Calculated properties

Compound, Symmetry, System, Theory, Result, experimental value
TiTe₂, R3m, -, r2SCAN+rVV10, ΔHf -0.72 eV per atom, TiTe2 (P-3m1): formation enthalpy = -50.9 kcal/mol
NbZrO₃N, Pca2₁, -, HSEsol, calculated energy band gap 3.02 eV, -
ordered Cd₀.₅Zn₀.₅Se, P3m1, -, r2SCAN, mean atomic volume 25.7 Å3/atom, -
Sn₄O₇, P4₂/m, -, r2SCAN, ΔHf -1.76 eV per atom, -
Nb₆Ta₂B, Cmcm, (021) surface, r2SCAN, work function Φ 3.61 eV, -
IrSr₂O₄, Cmce, -, r2SCAN, mean atomic volume 13.9 Å3/atom, IrSr2O4 (I41/acd): volume = 13.89 Å³/atom (diffraction)
RuWB₄, P6̄m2, -, r2SCAN, "vF (rms) 5.32 10⁵ m/s; plasma frequency for light polarized along a 3.68 eV; unscreened plasma frequency along b 3.68 eV; ħω_p,c 7.14 eV", -
HgAg₂GeSeS₃, Cm, (110) surface, r2SCAN, surface energy σ 0.30 J/m2, -
Bi₃SnNa, R3m, -, r2SCAN+rVV10, calculated density 7.70 g/cm^3; E_coh 2.57 eV per atom; D(EF) 0.115 per eV per atom, -
half-Heusler NiTiGe, F4̄3m, -, PBEsol, shear modulus G 91 GPa; elastic modulus 230 GPa, -
2H delafossite AlCuO₂, -, -, HSE06, calculated smallest direct gap 3.94 eV; calculated density 5.11 g/cm^3; formation energy with respect to competing phases -35 meV/atom, "AlCuO2 (rhombohedral, R-3m): density = 5.104 g/cm³ (X-ray)"
BaNaP, P6̄2m, -, "HSE06 with spin-orbit coupling where it matters, over all directions", electron band mass 0.39 mₑ, -
Nb₄N₅, I4/m, -, r2SCAN, mean interband contribution to Im ε between 800 and 2500 nm 16.5; mean absorption cross section per unit volume of a small sphere in water at wavelengths from 700 to 1350 nm 3.0 μm² per μm³; mean absorption cross section per unit volume of a small sphere in water at wavelengths from 400 to 700 nm 25.4 μm² per μm³, -
Ti₃Bi₃O₁₁, Pn3̄, -, PBEsol, calculated density 7.96 g/cm^3; formation energy with respect to competing phases 42 meV/atom; D(EF) 0.30 per eV per atom, -
Mg₂Cu₃SbO₆, R3̄c, -, HSE06, magnetic moment per atom 0.00 μB per atom, -
monoclinic FeCaO₃, -, -, HSE06, maximum local magnetic moment 3.86 Bohr magnetons; magnetization 0.88 T, "ordered moment = 3.5 μB (for Fe, the larger of two sites' moments, by neutron diffraction)"